Calculated properties

PET-MAD-S 1.6 (machine-learned potential) run on Cs2Li3I5 (#12), pressure: 2 GPa finished: average volume per atom = 34.5 Å3/atom
DFT-r2SCAN run on GaSb3As4 (#164) finished: incompressibility = 65 GPa
DFT-r2SCAN run on Mn3HgTe4 (#1) finished: reciprocal of the direction-averaged inverse hole effective mass = 0.561 m_e, largest atomic spin magnetic moment = 4.502 μB
DFT-PBEsol run on Mg2Al3InO8 (#8), lattice fixed to that of Mg2Al3GaO8 (remark: without LO-TO splitting) finished: highest phonon wavenumber at q = 0 (without LO–TO splitting) = 830 cm⁻¹
BEEF-vdW run on Ru2PdAl2 (#42) finished: average volume per atom = 14.1 Å3/atom
DFT-PBEsol run on MgMo2Au3 (#123), lattice fixed to that of MgMo2Rh3 finished: DOS near E_F (about ±0.2 eV) = 0.676 states/eV per atom, Drude plasma energy ħω_p averaged over directions = 6.050 eV, ab-plane unscreened plasma frequency = 6.971 eV, intraband plasma frequency ω_p (E ∥ c) = 3.555 eV, orientationally averaged ρλ figure of merit = 8.314 10⁻¹⁶ Ω m², basal-plane ρλ = 6.345 10⁻¹⁶ Ω m²
DFT-HSE06 run on LaO (#70) (remark: doubtful: it includes the strain energy of another functional's geometry) finished: E_f = -2.93 eV atom⁻¹
DD-RSH-CAM run on Li3Sr3P2Sb (#189) finished: calculated E_gap = 1.78 eV
SCAN+rVV10 run on GaAl3N2Sb2 (P-4m2) finished: average volume per atom = 17.9 Å3/atom
DFT-PBEsol run on double antiperovskite Na6OSI2 finished: E_f = -1.26 eV atom⁻¹
DSH run on Cu2ZnSiS4 (#31), pressure: 5 GPa finished: calculated E_gap = 3.45 eV [measured: Cu2ZnSiS4 (wurtz-stannite, Pmn21) at ambient pressure: band gap = 2.99 eV (indirect, E perpendicular to c, extrapolated to 0 K)]
DFT-HSE06 run on Mg3Zn2Te5 (#119) (remark: without LO-TO splitting) finished: highest phonon wavenumber at q = 0 (without LO–TO splitting) = 298 cm⁻¹
DFT (LDA) run on NbW (Fd-3m) finished: average volume per atom = 16.2 Å3/atom
WC run on LiRu2Si (Fm-3m) finished: DOS near E_F (about ±0.2 eV) = 0.954 states/eV per atom, mean magnitude of the group velocity on the Fermi surface = 5.297 10⁵ m/s
DFT (LDA) run on AgCd2InS4 (#121) (remark: without LO-TO splitting) finished: highest phonon wavenumber at q = 0 (without LO–TO splitting) = 317 cm⁻¹
PBEsol+D3(BJ) run on SrH2PbO2BrCl (#8) finished: excess enthalpy over a mechanical mixture of Cm SrH2PbO2Br2 and Cm SrH2PbO2Cl2 = 5.996 meV per atom
DFT-HSE06 run on CsAgTe (#129) finished: mass per unit volume = 5.619 g/cm³, mean distance to the closest neighbouring atom = 3.240 Å, a-axis lattice constant = 5.046 Å, lattice parameter c = 8.552 Å, average of the 9 shortest interatomic distances from the Cs site = 3.838 Å
AFQMC run on sphalerite-type CdSe finished: average volume per atom = 28.2 Å3/atom [measured: CdSe (P63mc): volume = 28.05 Å³/atom (diffraction)]
DFT-r2SCAN run on AgCuGa2Te3S (Cm), +3% biaxial strain in the (001) plane, other dimensions held finished: lowest optical phonon frequency at Γ (imaginary shown as negative) = 48.43 cm⁻¹
DFT-r2SCAN run on BaSrSc2Se6 (#8) finished: average volume per atom = 29.7 Å3/atom
TPSS run on W5Nb3 (Pm) finished: calculated E_gap = 0.00 eV
DFT-PBEsol run on HfV3Ru4 (#123) finished: E_f = -0.29 eV atom⁻¹
DFT-HSE06 run on PrCoSi (P4/nmm) finished: magnetic moment = 0.80 Bohr magnetons per atom
WC run on BaSnSb2O8 (#164) (remark: doubtful) finished: reciprocal of the direction-averaged inverse hole effective mass = 4.981 m_e
DFT-r2SCAN run on A15 V3Au, biaxially strained by +2.4% in the (001) plane, cell otherwise fixed finished: lowest optical phonon frequency at Γ (imaginary shown as negative) = 72.58 cm⁻¹
MS-B86bl run on KRbLaBiSe4 (#10) finished: average volume per atom = 33.7 Å3/atom
MACE-MPA-0 (machine-learned potential) run on Ni7Zn (Fm-3m) (remark: without LO-TO splitting) finished: highest phonon wavenumber at q = 0 (without LO–TO splitting) = 283 cm⁻¹
DFT-r2SCAN run on YScAs2 (#166) (remark: without LO-TO splitting) finished: highest phonon wavenumber at q = 0 (without LO–TO splitting) = 263 cm⁻¹
DFT-r2SCAN run on Ag2HgGeTeSSe2 (#1) finished: mean interatomic distance between tellurium and its 4 nearest neighbouring atoms = 2.744 Å
DFT-PBEsol run on MgHfNi2 (#71) finished: average volume per atom = 14.5 Å3/atom
DFT-HSE06 run on NaLi2WO3F3 (#146) finished: reciprocal of the direction-averaged inverse hole effective mass = 4.034 m_e, excess enthalpy over a mechanical mixture of R3 Na3WO3F3 and R3 Li3WO3F3 = -2.370 meV per atom
r²SCAN+D3(BJ) run on WMoS3Te (#156) finished: a-axis lattice constant = 3.255 Å, lattice parameter c = 12.78 Å, mass per unit volume = 7.134 g/cm³, mean distance to the closest neighbouring atom = 2.463 Å